First-principles data

DFT (r2SCAN) run on Co₂S₄Zn (space group Pnma) (remark: the crystal is unstable) finished: energy liberated on incorporation of O₂ = 4.32 eV per molecule
DFT (r2SCAN) run on BaC₂NiO₆ (space group P3̄1c) finished: modulus of elasticity in shear = 24 GPa, modulus of elasticity = 67 GPa
r2SCAN+D3 run on CdTe₂Zn (space group R3m) finished: total magnetic moment per atom = 0.00 μ_B/atom
hybrid DFT (HSE06) run on AgCl₆Cs₂Na (space group Fm3̄m) finished: calculated band gap = 1.19 eV
DFT (r2SCAN) run on TiO2 (space group I4/mmm) finished: total magnetic moment per atom = 0.00 μ_B/atom
DFT (r2SCAN) run on K₂PtTe (space group P6₃/mmc) finished: total magnetic moment per atom = 0.00 μ_B/atom
r2SCAN+rVV10 run on C₂Li₇Nd (space group P4/mmm) (remark: 4f moments left out) finished: largest atomic magnetic moment = 0.03 μB, μ0M = 0.03 T, absolute DOS spin polarization at EF = 1 %, energy gain of the FM state over the most stable alternative spin configuration = 31 meV per magnetic atom
DFT (PBE) run on Cu2MgZrSe4 (space group I-42m) finished: calculated lowest direct bandgap = 1.02 eV
DFT (r2SCAN) run on ClCu (space group Pa3̄) finished: volume = 17.3 A^3/atom [expt.: ClCu (P63mc): volume 21.25 Å³/atom (diffraction)]
DFT (r2SCAN) run on F₇FeIrK (space group Imma) finished: current spin polarization along the optimal direction = 0.0 %, maximal altermagnetic spin-splitting energy = 0.00 eV, average altermagnetic (AM) splitting of opposite-spin bands = 0.000 eV, energy gain of the most stable altermagnetic configuration over the lowest non-altermagnetic one = 0.0 meV per magnetic atom
DFT (r2SCAN) run on GaNaO₆Pd₂ (space group Cmcm) finished: formation energy = -1.14 eV atom⁻¹
DFT (r2SCAN) run on Al₄HfNi₂Zn (space group I4/mmm) finished: density = 6.86 g/cm3, formation energy with respect to competing phases = 36 meV per atom, cohesive energy (E_coh) = 4.47 eV atom⁻¹, N(EF) = 0.38 per eV per atom
DFT (r2SCAN) run on CsF₂Na (space group Pna2₁) finished: calculated lowest direct bandgap = 5.91 eV
DFT (PBE) run on RbPF6 (space group C2/c) finished: total magnetic moment per atom = 0.00 μ_B/atom
DFT (PBE) run on Li₆O₆Te (space group R3̄), treated as non-magnetic finished: volume = 10.6 A^3/atom [expt.: Li6O6Te (R-3): volume 9.70 Å³/atom (diffraction)]
r2SCAN+U run on ceria (CeO2) (space group Fm-3m) finished: calculated lowest direct bandgap = 2.38 eV [expt.: smallest direct gap 3.37 eV (fluorite, powder, diffuse reflectance)]